[r2SCAN meta-GGA] AuCuSn2 [P3m1], (0001) in-plane biaxial strain of -3.6%, no out-of-plane cell relaxation: theoretical band gap Eg = 0.00 eV
[GW (G₀W₀@PBE)] GeSi2 [Imm2], (001) in-plane biaxial strain of +1.6%, no out-of-plane cell relaxation: theoretical band gap Eg = 0.87 eV
[HSE06@PBE] RuSeTe [Pmn21]: theoretical band gap Eg = 1.13 eV
[vdW-DF-cx] FePSe3 [R-3] (remark: doubtful): theoretical band gap Eg = 0.00 eV; vs measured: FePSe3 (rhombohedral, R-3): optical gap 1.3 eV
[vdW-DF-cx] GeH2O4Sr [I-42d]: theoretical band gap Eg = 4.32 eV
[HSE06@PBE] monoclinic zirconia [P21/c], +3% isotropic strain within the (001) plane: theoretical band gap Eg = 5.48 eV; vs measured: unstrained ZrO2 (P21/c): band gap 5.5 eV
[PBE+U] TiIrO3 [R3c], at 5 GPa: theoretical band gap Eg = 0.00 eV
[DFT (PBEsol)] HfO8V3 [Cmmm]: theoretical band gap Eg = 0.00 eV
[PW91] stannite Cu2HgSiTe4, ε = +1.5% along [110], all other strain components zero: theoretical band gap Eg = 0.00 eV
[GW (G₀W₀@PBE)] ReO3-type tungsten trioxide: theoretical band gap Eg = 0.88 eV; vs measured: WO3 (P21/c): band gap 2.7 eV (indirect)
[HSE03] yttrium orthoaluminate [R-3c], starting from the R-3c structure: theoretical band gap Eg = 6.58 eV
[optB88-vdW] SiO2 [Pna21], +2.25% shear strain between [100] and [010]: theoretical band gap Eg = 5.48 eV; vs measured: unstrained SiO2 (amorphous, fused silica): band gap 9.0 eV (298 K)
[vdW-DF] CdI2-type iron(II) iodide: theoretical band gap Eg = 0.00 eV
[r2SCAN meta-GGA] C3HfTa2 [Immm], -1% isotropic strain within the (001) plane: theoretical band gap Eg = 0.00 eV
[AM05] SSeZn2 [P3m1], +3% axial strain in the [11-20] direction: theoretical band gap Eg = 1.44 eV
[HSE06 hybrid DFT] Ge5Si3 [P3m1], at 2 GPa: theoretical band gap Eg = 0.83 eV
[HSE06@PBE] Ge4SSe3 [Pm], -0.5% axial strain in the [010] direction (remark: doubtful: the step to a band edge, which was taken from another method's bands, may not hold here): theoretical band gap Eg = 1.32 eV; vs measured: GeS0.25Se0.75 (alloy, Pnma): band gap 1.27 eV (nanostructure, diffuse reflectance)
[LDA (VWN)] Mo2SeTe3 [P3m1], ε = -3% along [0001], all other strain components zero: theoretical band gap Eg = 0.37 eV
[DFT-LDA] TiGeO4 [F-43m], on the lattice of SnGeO4: theoretical band gap Eg = 3.96 eV
[rev-vdW-DF2] TiSnSe4 [P2/m]: theoretical band gap Eg = 0.00 eV
[PBE0] boron antimonide [F-43m]: theoretical band gap Eg = 1.94 eV
[DFT (PBEsol)] Ge2N4Si [P21/m], +2.4% isotropic strain within the (001) plane: theoretical band gap Eg = 2.73 eV
[DFT-LDA] Mo8N5 [P-4m2], in the Ti8N5 lattice: theoretical band gap Eg = 0.00 eV
[GW (G₀W₀@PBE)] NaLaPI [P4/mmm]: theoretical band gap Eg = 0.35 eV
[DFT-LDA] GeS2Se2Si [P1], P1-type order, 58% pairs of dissimilar atoms: theoretical band gap Eg = 1.45 eV
[HSE06 hybrid DFT] hexagonal GaInO3 [P63/mmc]: theoretical band gap Eg = 3.24 eV; vs measured: GaInO3 (β-Ga2O3 type, C2/m): band gap 3.3 eV (approximate)
[DFT-LDA] fluorite-type nickel disilicide, -1.2% axial strain in the [001] direction: theoretical band gap Eg = 0.00 eV
[DFT (PBE)] tungsten disulfide [P63/mmc], +3.6% isotropic strain within the (0001) plane: theoretical band gap Eg = 0.55 eV; vs measured: unstrained WS2 (layer-type, P63/mmc): band gap 1.35 eV
[HSE06 hybrid DFT] α-quartz germanium dioxide: theoretical band gap Eg = 5.51 eV; vs measured: band gap 6.6 eV (hexagonal, quartz type)
[r2SCAN meta-GGA] cubic silver tantalate, in the KTaO3 lattice: theoretical band gap Eg = 2.29 eV
[PBE+D3] GeN4Si2 [P21/m], +1.6% isotropic strain within the (001) plane: theoretical band gap Eg = 3.34 eV
[DFT (PBEsol)] Ge7Si6Sn [R3m], -1% axial strain in the [0001] direction: theoretical band gap Eg = 0.00 eV